DFT results

| crystal | symmetry | case | experiment | theory | remark | result |
|---|---|---|---|---|---|---|
| Hf$_2$PdAl$_3$ | R$\bar{3}$m | same cell size and shape as Hf$_2$NiAl$_3$ | - | DFT (PBEsol) | - | density of states within about 0.2 eV of the Fermi level 0.881 states/eV per atom; Drude plasma energy (mean over directions) 3.609 eV; Drude plasma energy (in the basal plane) 3.334 eV; Drude plasma energy (along c) 4.105 eV; resistivity times mean free path, ρλ (mean over directions) 15.11 10⁻¹⁶ Ω m²; resistivity times mean free path, ρλ (in the basal plane) 18.66 10⁻¹⁶ Ω m² |
| Mn$_3$ZnN antiperovskite | - | - | volume = 11.88 Å³/atom (diffraction) | MS2 | - | volume 12.0 Å³ per atom |
| Pt4Zn6LiAu | I4/mmm | - | - | DFT (r2SCAN) | - | bulk modulus 146 GPa |
| RuLaBa2O6 | P-1, triclinic | - | - | hybrid DFT (HSE06) | not the ground state | theoretical band gap 2.21 eV |
| BeHg$_2$S$_3$ | Imm2 | - | - | hybrid DFT (HSE06) | - | theoretical band gap 1.49 eV |
| NaDyS2 | R-3m | +2% biaxial strain in the (11-20) plane | - | MACE-MPA-0 (machine-learned potential) | - | energy relative to the unstrained cell 4.955 meV/atom; mean in-plane stress, positive in tension 1.672 GPa |
| Zn2Cd3S2Te3 | Imm2 | - | - | Stillinger-Weber (force field) | - | volume 27.8 Å³ per atom |
| Ti$_2$GaO | R3m | - | - | HISS | - | density of states within about 0.2 eV of the Fermi level 0.479 states/eV per atom; mean Fermi velocity 2.987 10⁵ m/s |
| Y3PdAg2 | P4/mmm | - | - | DFT (PBEsol) | - | volume 22.2 Å³ per atom |
| VIr$_2$Rh | P4/mmm | ε$_{biax}$ = -2% in the (110) plane | - | PET-OMAD-S (machine-learned potential) | - | volume 13.1 Å³ per atom |
| AlHI | Immm | same cell size and shape as InHI | - | DFT (r2SCAN) | doubtful: it relaxed to a cell whose proportions differ from the given one's by over 8% | theoretical smallest direct gap 2.026 eV |
| AuCu | I41/amd | - | - | PET-MAD-S 1.6 (machine-learned potential) | without LO-TO splitting | top optical phonon 164 cm⁻¹ |
| InAlP2 | P-4m2 | +1.5% biaxial strain in the (100) plane | In0.5Al0.5P (zincblende random alloy, F-43m): smallest direct gap = 2.6 eV (film, low-temperature optical absorption) | hybrid DFT (HSE06) | - | theoretical band gap 2.03 eV |
| Ti$_4$Ru$_3$Cu | Pmmm | - | - | PET-OMat-S (machine-learned potential) | - | energy of formation -0.56 eV per atom |
| SrBi$_2$ZrO$_6$ | R3 | under 8 GPa | - | r2SCAN+D3(BJ)-ATM | - | lowest optical phonon at the zone centre (negative if imaginary) 98.36 cm⁻¹; mean electronic relative permittivity 5.427; long-wavelength refractive index (mean over directions) 2.330; birefringence (extraordinary less ordinary index) -0.099 |
| Hg$_3$Cd$_2$Se$_5$ | R3m | - | - | hybrid DFT (HSE06) | - | theoretical smallest direct gap 0.308 eV |
| Nb3WO8 | Pm-3m | +2.4% uniaxial strain along [111] | - | DFT (PBEsol) | - | lowest optical phonon at the zone centre (negative if imaginary) -209.5 cm⁻¹ |
| Ba$_2$SrCdS$_4$ | P2/m | - | - | hybrid DFT (HSE06) | doubtful: it includes the strain energy of another functional's geometry | energy of formation -1.80 eV per atom |
| SrRhSi6 | P4/mmm | on the lattice of SrRhAl6 | - | hybrid DFT (HSE06) | doubtful: a control may not isolate what it is meant to, or may not be quite as described | density of states within about 0.2 eV of the Fermi level 0.192 states/eV per atom |
| HfZrTiN3 | P-3m1 | - | - | r2SCAN+D3(BJ) | - | energy of formation -1.97 eV per atom |
| B4As3P | Cm | - | - | hybrid DFT (HSE06) | - | energy of formation -0.19 eV per atom |
| CGe$_2$Si$_5$ | I$\bar{4}$2m | shear strain of +0.75% between the [110] and [001] directions | - | evGW0@r2SCAN | - | theoretical band gap 0.82 eV |
| CO | Pnma | - | CO (α, P213): density = 1.028 g/cm³ (21 K) | HSE06+D3 | - | density 1.065 g/cm³; mean distance to the nearest neighbour 1.132 Å |
| TiCrMo | Imma | - | - | hybrid DFT (HSE06) | - | density of states within about 0.4 eV of the Fermi level 0.442 states/eV per atom; shear modulus (Hill average) 76.19 GPa; Young's modulus (Hill average) 204.8 GPa; highest zone-centre vibration of the computed cell 387.2 cm⁻¹; energy of mixing from TiCr2 and TiMo2 in the Fd-3m structure 27.60 meV/atom; Poisson's ratio (Hill average) 0.344 |